Simulation summary

SCAN predicts that pyrochlore ytterbium dititanate has an atomic volume of 11 Å³ per atom. In the lab, Yb2Ti2O7 (Fd-3m) shows a volume of 11.68 Å³/atom (diffraction).
BEEF-vdW gives CaCl2-type calcium dibromide [#58] a unit cell dimension a of 6.728 Å, a lattice parameter b of 7.056 Å and a c of 4.411 Å. Experiment gives CaBr2 (Pnnm) a = 6.584, b = 6.871, c = 4.342 Å (diffraction, on the paper's own axes).
PBEsol gives V3BiPb3O12 [#9] a unit cell dimension a of 10.756 Å, a lattice parameter b of 15.204 Å and a c of 9.311 Å.
HSE06 predicts that B1 silver monofluoride has a heat of formation of -1.1 eV atom⁻¹. In experiments on it, the formation enthalpy is -205 kJ/mol, or -1.06 eV per atom (at 298 K, from a thermochemical table).
revPBE gives cubic indium sesquioxide an electronic dielectric constant of 5.04. Experimentally, In2O3 (Ia-3) has an electronic permittivity of 4.5.
AM05 predicts that half-Heusler hafnium nickel stannide has a unit cell dimension a of 6.033 Å. Experiment gives HfNiSn (F-43m) a = 6.08 Å (half-Heusler, synchrotron powder XRD).
B3LYP predicts that Cu3BiS3 [#19] has a unit cell dimension a of 6.954 Å, a lattice parameter b of 8.486 Å and a c of 10.417 Å. Experiment gives it a = 6.706 Å (300 K, powder XRD, on the paper's own axes).
vdW-DF-cx gives rocksalt thorium nitride a heat of formation of -1.7 eV atom⁻¹. Experimentally, it has a formation enthalpy of -93.5 kcal/mol, or -2.03 eV/atom (single crystal, 298 K).
HSE06 gives tetragonal CsO2 [I4/mmm] a calculated bandgap of 2.0 eV.
LAK gives AlNb4C3 MAX phase an isotropic shear modulus of 151 GPa, a Young's modulus (isotropic average) of 368 GPa, an isotropic Poisson ratio ν of 0.219, a C11 of 430 GPa, a C12 of 124 GPa and a C13 of 128 GPa. In the lab, it shows a shear modulus of 127 GPa, a Young's modulus of 306 GPa and a Poisson's ratio of 0.2 (413 MAX phase).
r2SCAN0 predicts that NaCl-type samarium(II) telluride (4f electrons treated as valence) has a calculated smallest direct gap of 1.73 eV. When SmTe (Fm-3m) is measured, the band gap is 0.63 eV (cubic, 4f-5d transition).
HSE06+D3 gives tetragonal CsAuBr3 perovskite [I4/mmm] a heat of formation of -1.0 eV atom⁻¹.
B3LYP predicts that tetragonal potassium tetrahydroborate has a calculated bandgap of 7.9 eV.
B3LYP predicts that LaSbS2Br2 [#14] (remark: it relaxed far from the starting structure) has a unit cell dimension a of 8.815 Å, a lattice parameter b of 9.489 Å, a c of 20.598 Å and an interaxial angle β of 102.85 deg.
r2SCAN+D3 predicts that CuHg(SeO3)2 [P21/c] has a heat of formation of -0.8 eV atom⁻¹.
rev-vdW-DF2 predicts that monoclinic lead(II) chromate has a heat of formation of -1.8 eV atom⁻¹. When it is measured, the formation enthalpy is -225.2 kcal/mol (single crystal, 298 K).
LDA gives BaZnP2O7 [P-1] a total (electronic + ionic) dielectric constant of 9.
BLYP predicts that diamond cubic Si [Fd-3m] has a total (electronic + ionic) dielectric constant of 13. Experimentally, it has a static permittivity of 11.7 (cubic, 298 K).
LAK gives As2O5 (diarsenic pentoxide) [#19] an atomic volume of 12 Å³ per atom. When it is measured, the volume is 12.07 Å³/atom (diffraction).
PBE0 predicts that AgTlCs2Br6 [#225] has a heat of formation of -1.2 eV atom⁻¹.
PBE gives AgAsSe2 [#166] a heat of formation of -0.1 eV atom⁻¹. Measurements on AgAsSe2 (phase not stated) find a formation enthalpy of -54.4 kJ/mol (298 K, EMF).
MACE-MPA-0 (a learned potential that was trained on PBE), at its own relaxed structure and not DFT's predicts that KH (potassium hydride) [#225] has a heat of formation of -0.2 eV atom⁻¹. In experiments on it, the formation enthalpy is -58 kJ/mol (cubic).
PBEsol predicts that LaVO4 (lanthanum orthovanadate) [#14] has a frequency of the highest optical mode at Γ with LO–TO splitting of 928 1/cm.
PBEsol with its own U and V gives VLaI5O16 [#14] (single point on the r2SCAN geometry) a spin magnetic moment of V of 0.73 μ_B.
OFR2 predicts that rocksalt ytterbium monophosphide has a magnetic moment per atom of 0.0 μB per atom.
optB86b-vdW predicts that AuHf2 [#139] has a unit cell dimension a of 3.224 Å and a c of 11.586 Å. Experiment gives it a = 3.231, c = 11.606 Å (C11b).
r2SCAN predicts that bcc elemental rubidium has a unit cell dimension a of 5.747 Å. In experiments on Rb (Im-3m), a = 5.7 Å (bcc, A2, 273 K).
LAK gives fluorite cadmium(II) fluoride [#225] a bulk modulus K of 116 GPa. Measurements on CdF2 (Fm-3m) find a bulk modulus of 106 GPa.
optB86b-vdW predicts that RbTbSe2 [R-3m] has an atomic volume of 30 Å³ per atom. In the lab, RbTbSe2 (R-3m) shows a volume of 30.37 Å³/atom (153 K, diffraction).
HSEsol predicts that NbI5 (niobium(V) iodide) [#2] has a unit cell dimension a of 7.083 Å, a lattice parameter b of 7.622 Å, a c of 10.302 Å, a lattice angle α of 109.09 deg, an interaxial angle β of 91.18 deg and an angle between the a and b axes of 116.03 deg. In experiments on NbI5 (P-1), a = 7.591, b = 10.322, c = 6.977 Å (X-ray diffraction, on the paper's own axes).
vdW-DF-cx predicts that Heusler InTiNi2 has a heat of formation of -0.4 eV atom⁻¹. When it is measured, the formation enthalpy is -114 kJ/mol (by high-temperature direct reaction calorimetry).
optB86b-vdW predicts that B2 IrSc has an atomic volume of 16 Å³ per atom. Experimentally, it has a volume of 16.48 Å³/atom (diffraction).